CoV (space group Pm3̄m, no. 221) was studied in r²SCAN, where its density equals 7.568 g/cm³, its mean distance to the nearest neighbour equals 2.502 Å, its lattice constant a equals 2.889 Å and its mean distance from the V site to its 8 nearest neighbours equals 2.502 Å.
dhcp Cu was studied in r²SCAN, where its density equals 9.194 g/cm³, its mean distance to the nearest neighbour equals 2.526 Å, its lattice constant a equals 2.526 Å, its lattice constant c equals 8.312 Å and its shortest distance from Cu to another atom equals 2.526 Å. In experiments on Cu (Fm-3m), the density is 8960 kg/m³ (at STP).
CoAuSn (space group I4/mmm) was studied in r²SCAN, where its density equals 12.18 g/cm³, its mean distance to the nearest neighbour equals 2.655 Å, its lattice constant a equals 4.052 Å, its lattice constant c equals 12.44 Å and its mean distance from the Co site to its 12 nearest neighbours equals 2.728 Å.
InGa₅Bi₆ (space group P3m1, no. 156) was studied in r²SCAN, where its density equals 7.171 g/cm³, its mean distance to the nearest neighbour equals 2.762 Å, its lattice constant a equals 4.551 Å, its lattice constant c equals 22.17 Å and its mean distance from the Bi site to its 4 nearest neighbours equals 2.783 Å.
Within r²SCAN, Hg₂STe (space group I4̄2d, no. 122) is found to have a density of 7.627 g/cm³, a mean distance to the nearest neighbour of 2.652 Å, a lattice constant a of 6.256 Å, a lattice constant c of 12.48 Å and a mean distance from the Hg site to its 4 nearest neighbours of 2.712 Å.
ZnCdO₄ (space group P2₁/c, no. 14) was studied in HSE, where its density equals 6.058 g/cm³, its mean distance to the nearest neighbour equals 1.702 Å, its lattice constant a equals 5.089 Å, its lattice constant b equals 5.102 Å, its lattice constant c equals 5.106 Å and its β of the conventional cell equals 90.52 °.
Ca2Zn2SiGe (space group C2/m) was studied in r²SCAN, where its density equals 4.044 g/cm³, its mean distance to the nearest neighbour equals 2.678 Å, its lattice constant a equals 18.11 Å, its lattice constant b equals 4.223 Å, its lattice constant c equals 7.319 Å and its β of the conventional cell equals 113.8 °.
Sn₂Ge₉C (space group P3m1, no. 156) was studied in r²SCAN, where its density equals 5.429 g/cm³, its mean distance to the nearest neighbour equals 2.382 Å, its lattice constant a equals 4.013 Å, its lattice constant c equals 19.80 Å and its mean distance from the C site to its 4 nearest neighbours equals 2.281 Å.
Within r²SCAN, Li₂ScGaTe₄ (space group I4̄, no. 82) is found to have a density of 4.132 g/cm³, a mean distance to the nearest neighbour of 2.695 Å, a lattice constant a of 6.438 Å, a lattice constant c of 12.39 Å and a mean distance from the Sc site to its 4 nearest neighbours of 2.792 Å.
GaBr₂ (space group C2/m, no. 12) was studied in rVV10, where its density equals 3.972 g/cm³, its mean distance to the nearest neighbour equals 2.414 Å, its lattice constant a equals 9.802 Å, its lattice constant b equals 7.500 Å, its lattice constant c equals 5.342 Å and its β of the conventional cell equals 102.2 °. When GaBr2 (phase not stated) is measured, the density is 3.46 g/cm³.
Within HSE, InGa2AlP4 (space group P3m1) is found to have a density of 3.876 g/cm³, a mean distance to the nearest neighbour of 2.390 Å, a lattice constant a of 3.930 Å, a lattice constant c of 12.98 Å and a mean distance from the P site to its 4 nearest neighbours of 2.417 Å.
Y₂Pt₃Cu (space group R3̄m, no. 166) was studied in GGA-PBEsol, where its density equals 12.97 g/cm³, its mean distance to the nearest neighbour equals 2.734 Å, its lattice constant a equals 5.436 Å, its lattice constant c equals 12.41 Å and its mean distance from the Pt site to its 6 nearest neighbours equals 2.677 Å.
Li₃LuBr₆ (space group R3, no. 146) was studied in r²SCAN, where its density equals 4.381 g/cm³, its mean distance to the nearest neighbour equals 2.687 Å, its lattice constant a equals 6.842 Å, its lattice constant c equals 18.94 Å and its mean distance from the Li site to its 6 nearest neighbours equals 2.769 Å.
ZrSe (space group P4/nmm, no. 129) was studied in GGA-PBEsol, where its density equals 7.184 g/cm³, its mean distance to the nearest neighbour equals 2.718 Å, its lattice constant a equals 3.621 Å, its lattice constant c equals 6.000 Å and its mean distance from the Se site to its 6 nearest neighbours equals 2.812 Å.
Be₄Se₃O (space group P4̄3m, no. 215) was studied in r²SCAN, where its density equals 4.248 g/cm³, its mean distance to the nearest neighbour equals 1.946 Å, its lattice constant a equals 4.834 Å and its mean distance from the Se site to its 4 nearest neighbours equals 2.215 Å.
Within r²SCAN, Ga₂Te₅ (space group I4/m, no. 87) is found to have a density of 5.617 g/cm³, a mean distance to the nearest neighbour of 2.707 Å, a lattice constant a of 8.151 Å, a lattice constant c of 6.919 Å and a mean distance from the Ga site to its 4 nearest neighbours of 2.651 Å. As measured, it has a density of 5.85 g/cm³ (tetragonal) and a = 7.913, c = 6.848 Å (X-ray diffraction).
Within r²SCAN, BaSn₂S₃ (space group P3̄m1, no. 164) is found to have a density of 4.737 g/cm³, a mean distance to the nearest neighbour of 2.992 Å, a lattice constant a of 4.275 Å, a lattice constant c of 10.43 Å and a mean distance from the Ba site to its 6 nearest neighbours of 3.130 Å. In the lab, BaSn2S3 (monoclinic) shows a density of 4.88 g/cm³ (calculated from X-ray cell).
NS (space group P2₁/c, no. 14) (pressure: 1.5 GPa) was studied in HSE06+D3, where its density equals 2.362 g/cm³, its mean distance to the nearest neighbour equals 1.622 Å, its shortest distance from S to its first shell of neighbours equals 1.622 Å, its longest distance from S to its first shell of neighbours equals 1.627 Å and its change in volume equals -11.11 %. As measured, NS (monoclinic, P21/c) at ambient pressure has a density of 2.24 g/cm³ (291 K).
Nb₂TeSe₃ (space group P3m1, no. 156) was studied in r²SCAN+D3(BJ), where its density equals 6.609 g/cm³, its mean distance to the nearest neighbour equals 2.630 Å, its lattice constant a equals 3.515 Å, its lattice constant c equals 12.92 Å and its mean distance from the Te site to its 3 nearest neighbours equals 2.795 Å.
Within HSE, RbCs₄AuP₂ (space group R3̄m, no. 166) is found to have a density of 4.787 g/cm³, a mean distance to the nearest neighbour of 3.181 Å, a lattice constant a of 6.157 Å, a lattice constant c of 27.76 Å and a mean distance from the Cs site to its first shell of neighbours of 3.867 Å.
K₃TaS₂Se₂ (space group Fmm2, no. 42) was studied in r²SCAN, where its density equals 3.464 g/cm³, its mean distance to the nearest neighbour equals 2.650 Å, its lattice constant a equals 10.16 Å, its lattice constant b equals 12.07 Å, its lattice constant c equals 8.130 Å and its mean distance from the K site to its 6 nearest neighbours equals 3.351 Å.
Within r²SCAN, V₈NiPd₃ (space group C2/m, no. 12) is found to have a density of 8.142 g/cm³, a mean distance to the nearest neighbour of 2.560 Å, a lattice constant a of 8.056 Å, a lattice constant b of 6.583 Å, a lattice constant c of 6.367 Å and a β of the conventional cell of 108.4 °.
Within r²SCAN, Mg₄NbS₃O₂ (space group Cm, no. 8) is found to have a density of 3.625 g/cm³, a mean distance to the nearest neighbour of 2.193 Å, a lattice constant a of 10.58 Å, a lattice constant b of 4.846 Å, a lattice constant c of 7.666 Å and a β of the conventional cell of 132.1 °.
Within r²SCAN, Mg₂YAg₃ (space group P4/mmm, no. 123) is found to have a density of 6.401 g/cm³, a mean distance to the nearest neighbour of 2.912 Å, a lattice constant a of 3.363 Å, a lattice constant c of 10.58 Å and a mean distance from the Ag site to its 14 nearest neighbours of 3.158 Å.
Within r²SCAN, BaCaSi4 (space group C2221) is found to have a density of 3.418 g/cm³, a mean distance to the nearest neighbour of 2.658 Å, a lattice constant a of 9.180 Å, a lattice constant b of 9.346 Å, a lattice constant c of 6.563 Å and a mean distance from Ba to its 8 nearest neighbours of 3.345 Å.
Within r²SCAN, Lu₃GaC₂F₄ (space group Cm, no. 8) (remark: doubtful: two programs disagree under PBEsol) is found to have a density of 7.892 g/cm³, a lattice constant a of 14.54 Å and a β of the conventional cell of 100.1 °.
Within r²SCAN, TaPtNi₂ (space group I4/mmm, no. 139) is found to have a density of 15.41 g/cm³, a mean distance to the nearest neighbour of 2.654 Å, a lattice constant a of 3.773 Å, a lattice constant c of 7.469 Å and a mean distance from the Pt site to its 12 nearest neighbours of 2.659 Å.
Within r²SCAN, Hf₃ZrCN₃ (space group I4mm, no. 107) is found to have a density of 11.83 g/cm³, a mean distance to the nearest neighbour of 2.265 Å, a lattice constant a of 4.567 Å, a lattice constant c of 9.164 Å and a mean distance from the Zr site to its 6 nearest neighbours of 2.296 Å.
Within r²SCAN, In₃Al₂N₅ (space group I4̄m2, no. 119) is found to have a density of 5.839 g/cm³, a mean distance to the nearest neighbour of 2.035 Å, a lattice constant a of 3.348 Å, a lattice constant c of 23.77 Å and a mean distance from the N site to its 4 nearest neighbours of 2.058 Å.
YIn₂AlN₄ (space group I4̄, no. 82) was studied in r²SCAN, where its density equals 5.667 g/cm³, its mean distance to the nearest neighbour equals 2.020 Å, its lattice constant a equals 4.892 Å, its lattice constant c equals 9.832 Å and its mean distance from the Y site to its 4 nearest neighbours equals 2.239 Å.
GeBiSe₃ (space group P3̄1m, no. 162) was studied in r²SCAN+D3(BJ), where its density equals 6.152 g/cm³, its mean distance to the nearest neighbour equals 2.490 Å, its lattice constant a equals 6.864 Å, its lattice constant c equals 6.861 Å and its mean distance from Ge to its 4 nearest neighbours equals 2.372 Å.
Ba₆Bi₃IBr₂ (space group C2/m, no. 12) was studied in r²SCAN, where its density equals 5.339 g/cm³, its mean distance to the nearest neighbour equals 3.496 Å, its lattice constant a equals 8.839 Å, its lattice constant b equals 15.30 Å, its lattice constant c equals 8.517 Å and its β of the conventional cell equals 110.3 °.